Simulation summary

Task: estimate the r²SCAN+rVV10 result for Nd3S2Br5 (space group Pnma) (remark: 4f moments left out).
Answer: net moment 0.00 μB per atom

Task: estimate the DFT-r2SCAN result for Ba2MoN3 (space group Cmce).
Answer: net moment 0.00 μB per atom

Q: What does G0W0 with spin-orbit coupling give for Y2Te5O13 (space group P-1)?
A: The theoretical band gap is 4.89 eV.

Q: What does DFT-r2SCAN give for the (0001) surface of Nb2AlC MAX phase (remark: on the Nb side of (0001), next to Nb)?
A: The energy of H2O's fragments side by side in r2SCAN is -2.90 eV.

Task: estimate the r²SCAN+rVV10 result for DyBiBr6 (space group R3).
Answer: shear modulus 6 GPa and Young's modulus 17 GPa

Task: estimate the DFT-HSE06 result for SrErAgSe3 (space group Cmcm) (remark: 4f levels left out).
Answer: theoretical least direct gap 2.39 eV

Task: estimate the DFT-HSE06 result for Li6HfZr2N6 (space group P-31m).
Answer: theoretical least direct gap 3.44 eV and theoretical band gap with spin-orbit coupling 2.78 eV

Experimentally, CuAlSe2 (I-42d) has a volume of 21.54 Å³/atom (diffraction).
Q: What does DFT-r2SCAN give for chalcopyrite CuAlSe2?
A: The volume is 21.6 Å³ per atom.

Q: What does DFT-r2SCAN give for the (201) surface of ZrNb5C5 (space group C2/m)?
A: The surface energy is 2.32 J/m².

Q: What does r²SCAN+rVV10 give for the (10-11) surface of V2AlN (space group P6_3/mmc)?
A: The surface energy is 2.33 J/m².

In experiments on RuSi4P4 (P1), the band gap is 1.9 eV (powder, diffuse reflectance).
Task: estimate the DFT-HSE06 result for RuSi4P4 (space group P1).
Answer: theoretical least direct gap 2.43 eV and theoretical band gap with spin-orbit coupling 2.21 eV

Q: What does r²SCAN+rVV10 give for the (1 1 1) surface of Ti2ReOs (space group Fm-3m)?
A: The work function is 4.09 eV.

Task: estimate the DFT-r2SCAN result for Sc2Zr3N4 (space group Immm).
Answer: mean surface energy of the equilibrium shape 1.54 J/m², share of the equilibrium shape on its main form of face 67.5 %, flatness of the equilibrium shape 1.01, elongation of the equilibrium shape 1.07, sphericity of the equilibrium shape 0.82 and formation energy of a 5 nm particle -1.658 eV per atom

Task: estimate the r²SCAN, with a whole hole result for hexagonal ZrO (element: O, hole: whole).
Answer: first inflection of the O K edge with a whole hole 532.5 eV, first peak of the O K edge with a whole hole 533.9 eV, cross-section at the first peak of the O K edge with a whole hole 1.271 Mb and tallest peak of the O K edge with a whole hole 533.9 eV

Q: What does the study of adsorption in HSE06 (starting from r²SCAN's structures) give for the (0001) surface of Hf2ZrC2 (space group R-3m)?
A: The adsorption energy of H by HSE06 is -1.574 eV.

Q: What does DFT-r2SCAN give for SrGe7N10 (space group Pc)?
A: The net moment is 0.00 μB per atom.

Q: What does DFT-r2SCAN give for MgIn2GeN4 (space group I-42m)?
A: The volume is 13.6 Å³ per atom.

Task: estimate the DFT-r2SCAN result for Sr2ZnSi3 (space group Fmmm).
Answer: bulk modulus 62 GPa

Task: estimate the r²SCAN with independent particles and r²SCANh's gap result for Mg4Hg4Si8P15N (space group P1) (gap: own, wavelength: 589, thickness: 500).
Answer: spread of the onset of absorption between polarisations 0.07 eV, absorption coefficient at 589 nm 0.00 per μm, limiting solar efficiency of a film 500 nm thick 13.2 % and electronic permittivity by independent particles 9.13

Q: What does the study of a defect (r²SCAN, against HSE06's band edges) give for Li on Mg's site in MgTiN2 (space group R-3m)?
A: The defect's formation energy in mid-gap, under the growth that favours it is 0.81 eV.

Q: What does RPBE give for the (1 0 0) surface of B1 ZrN (remark: on (100), O next to Zr, H to N)?
A: The energy of H2O's fragments side by side in RPBE is -0.40 eV.

Task: estimate the DFT-r2SCAN result for NiOsO4 (space group Cmmm).
Answer: largest atomic moment 1.43 μB, magnetisation 0.18 T, size of the spin polarisation at Fermi level 32 % and lead of parallel spins over the best other order 28 meV per magnetic atom

Q: What does DFT-r2SCAN give for PaVB4 (space group Cmmm)?
A: The elongation of the equilibrium shape is 1, the flatness of the equilibrium shape is 1.08, the share of the equilibrium shape on its main form of face is 31 %, the mean surface energy of the equilibrium shape is 2.79 J/m², the formation energy of a 5 nm particle is -0.561 eV per atom and the sphericity of the equilibrium shape is 0.95.

Task: estimate the DFT-r2SCAN result for IrSiTe (space group Pbca).
Answer: net moment 0.00 μB per atom

Q: What does DFT-r2SCAN give for LiY4Zn3 (space group I4/mmm)?
A: The density is 5.00 g/cm³, the energy above competing phases is 20 meV/atom, the cohesive energy is 3.08 eV/atom and the states at Fermi level is 1.06 per eV per atom.

Q: What does r²SCAN+rVV10 give for the point defect Zn(i) in HgCd4Te5 (space group R3m)?
A: The change of the cell's net moment with one Zn atom added is 0.00 μB.

Task: estimate the DFT-r2SCAN result for the (101) surface of TmPt2Si (space group Pnma).
Answer: surface energy 1.53 J/m²

Q: What does DFT-r2SCAN give for the (2 0 -1) surface of Cu10Hg3Cd2Sn5S20 (space group C2)?
A: The surface energy is 0.51 J/m².

Q: What does r²SCAN0 give for Cs3PrO3 (space group C2/m) (remark: 4f levels left out)?
A: The theoretical least direct gap is 4.28 eV.

Q: What does r²SCAN, harmonic give for ScMoSi (space group Pnma)?
A: The lowest optical phonon at Γ (negative if imaginary) by r2SCAN is 139 cm⁻¹, the highest phonon at Γ without the LO shift by r2SCAN is 393 cm⁻¹, the lowest phonon among the waves that double the cell (negative if imaginary) by r2SCAN is 78 cm⁻¹, the most imaginary phonon (negative, or 0 if there is none) by r2SCAN is 0 cm⁻¹, the top of the phonon spectrum by r2SCAN is 395 cm⁻¹ and the mean phonon frequency by r2SCAN is 247 cm⁻¹.

Task: estimate the DFT-PBEsol result for Zn26GaS27 (space group F-43m).
Answer: density 4.18 g/cm³, energy above competing phases 25 meV/atom and states at Fermi level 0.09 per eV per atom

Task: estimate the r²SCAN+U result for Gd2Ru2O7 (space group Fd-3m).
Answer: shear modulus 95 GPa and Young's modulus 248 GPa